Calculated properties

CoNi (P4/mmm), +1.5% biaxial strain in the (001) plane by GGA-PBEsol → magnetic moment 1.11 μB/atom [experimental value: unstrained CoNi (alloy, Fm-3m): saturation moment per atom 1.235 μB (magnetic induction)]
cubic trinickel aluminide (Fm-3m), same cell size and shape as Ni3Sn by LAK → magnetic moment 0.28 μB/atom [experimental value: unstrained Ni3Al (L12, Pm-3m): saturation moment per atom 0.0575 μB]
cubic HfFe2 (Fd-3m) by r²SCAN → magnetic moment 1.24 μB/atom [experimental value: net moment 1.12 μB/atom (at 4.2 K)]
orthorhombic CeNO4 (Cmcm), uniaxial strain ε = +3% along [100] by GGA-PBE → magnetic moment 0.17 μB/atom